Calculated properties

revTPSS gives hcp Al in P63/mmc an atomic volume of 16.2 Å³/atom. In experiments on Al (Fm-3m), the volume is 16.60 Å³/atom (diffraction).